First-principles data

formula; space group; system; method; remark; result; measured
trigonal Zn2Ni2Ca3Sb4; No. 164; copper substitutional on zinc, 1 in 6; r2SCAN meta-GGA; -; "lattice parameter a 4.339 Å; lattice parameter c 15.79 Å; average distance from the impurity site to the 7 nearest atoms 2.736 Å; change in cell volume per atom -1.883 %"; -
triclinic Ni2Ir8V; No. 2; copper substitutional on iridium (site 4 of 4), 1 in 24; PET-MAD-S 1.6 (machine-learned potential); -; ΔE_sub 0.4 eV; -
VPd3; P63/mmc; -; GGA-PBEsol; -; bulk modulus B 215 GPa; VPd3 (I4/mmm): bulk modulus = 180.3 GPa (ultrasonic sound velocities at 10 MHz)
pyrochlore calcium pyroantimonate; -; -; DFT-LDA; -; calculated gap between the highest occupied and lowest unoccupied levels 0.000 eV; -
trigonal HfCu2As2; No. 164; neutral copper on the hafnium site, 30-atom cell, from the pure elements; GGA-PBEsol; -; formation enthalpy 3.3 eV; -
CuInSiO4; Imma; Ga substituting for Si, 1 in 6; r2SCAN+D3(BJ); -; "calculated max. energy gap near E_F 0.229 eV; calculated gap between the highest occupied and lowest unoccupied levels 0.000 eV"; -
Rb2YScS4; -; (11-20) film, about 8 Å thick, with K for the outermost Rb; GGA-PBEsol; -; ionisation energy 4.6 eV; -
orthorhombic Ni3CoFe2; No. 65; -; MACE-MPA-0 (machine-learned potential); without LO-TO splitting; ω_max(Γ) 250 cm^-1; -
Ag2SnSeTe2; Cmc21; -; PET-MAD-S 1.6 (machine-learned potential); without LO-TO splitting; ω_max(Γ) 191 cm^-1; -
monoclinic Zn7HgS8; No. 8; -; GGA-PBEsol; -; "calculated max. energy gap near E_F 1.438 eV; calculated gap between the highest occupied and lowest unoccupied levels 1.438 eV"; -
triclinic HgCd3BeS5; No. 1; -; SevenNet-0 (machine-learned potential); -; ΔE_f -0.6 eV per atom; -
Ru5Co3; P3m1; -; PET-OMat-S (machine-learned potential); -; ΔE_f 0.1 eV per atom; -
Zr4PtCu; P4/mmm; -; EAM (force field); -; "shear modulus (VRH average) 33.91 GPa; Young's modulus (Voigt–Reuss–Hill average) 92.83 GPa; second-order elastic constant C11 134.7 GPa; second-order elastic constant C12 101.3 GPa; second-order elastic constant C13 112.8 GPa; second-order elastic constant C33 145.8 GPa"; -
orthorhombic Al2GaScN4; No. 65; silicon substitutional on gallium, 1 in 4; HSE06 hybrid DFT; -; calculated gap between the highest occupied and lowest unoccupied levels 0.000 eV; -
cubic InRhRuTi(110) surface; No. 216; 8.8 Å film; r2SCAN+SOC; -; density of states N(E) averaged over approximately E_F ± 0.2 eV 0.533 states/eV per atom; -
tetragonal Ga2CuAsS2; No. 119; indium substitutional on gallium, 1 in 10; GGA-PBEsol; -; "lattice parameter a 3.855 Å; lattice parameter c 16.19 Å; average distance from the impurity site to the 4 nearest atoms 2.534 Å; change in cell volume per atom 1.637 %"; -
tetragonal Rh2FeHf3; No. 123; silver substitutional on rhodium, 1 in 8; r2SCAN meta-GGA; doubtful; ΔE_sub 2.3 eV; -
PdAu2Sn4; C2/m; (010) surface, 4.2 Å film; GGA-PBEsol; -; calculated bandgap energy 0.0 eV; -
orthorhombic AgSr2(100) surface; No. 62; 8.8 Å film; rev-vdW-DF2; -; density of states N(E) averaged over approximately E_F ± 0.2 eV 0.751 states/eV per atom; -
orthorhombic Ti3AsN; No. 63; neutral arsenic monovacancy, 30-atom cell, from the pure elements; r2SCAN meta-GGA; -; formation enthalpy 3.6 eV; -
orthorhombic Sc8P4SeS3; No. 42; -; SG4; -; density of states N(E) averaged over approximately E_F ± 0.4 eV 0.368 states/eV per atom; -
monoclinic MnHfO4(010) surface; No. 13; 15.4 Å film; GGA-PBEsol; not the ground state; total magnetic moment per atom 0.5 Bohr magnetons per atom; -
NaAuI3; C2/m; -; rVV10; doubtful: it includes the strain energy of another functional's geometry; ΔE_f -0.8 eV per atom; -
monoclinic Mn2FeCa4C5; No. 12; -; r2SCAN meta-GGA; -; calculated bandgap energy 0.0 eV; -
hexagonal Fe3Y2Si(10-10) surface; No. 194; 13.2 Å film; HISS; -; calculated bandgap energy 0.0 eV; -
Nb2Al; I4/mcm; -; HSE06 hybrid DFT; -; density of states N(E) averaged over approximately E_F ± 0.4 eV 0.529 states/eV per atom; -
orthorhombic GaMg2SbN4; No. 26; -; optPBE-vdW; -; volume 13 A^3/atom; -
monoclinic W4S7Te; No. 6; phosphorus substitutional on sulfur (site 7 of 7), 1 in 28; r2SCAN+D3(BJ); -; "lattice parameter a 5.554 Å; lattice parameter b 3.215 Å; lattice parameter c 12.69 Å; average distance from the impurity site to the 3 nearest atoms 2.414 Å; change in cell volume per atom -0.374 %"; -
monoclinic Ta2Zn3O8; No. 15; -; r2SCAN+rVV10; -; ΔE_f -2.5 eV per atom; -
Nb3Rh7; C2/m; (100) surface, 13.7 Å film; HSE12s; doubtful: it includes the strain energy of another functional's geometry; γ_surf 2.6 J m-2; -
orthorhombic TaAgS3; No. 63; -; HSE06 hybrid DFT; doubtful: the average over energy may be far from the value at the Fermi level itself, and can even change the other way; density of states N(E) averaged over approximately E_F ± 0.4 eV 0.012 states/eV per atom; -
orthorhombic CoY3(100) surface; No. 62; 10.3 Å film; r2SCAN meta-GGA; -; density of states N(E) averaged over approximately E_F ± 0.2 eV 1.018 states/eV per atom; -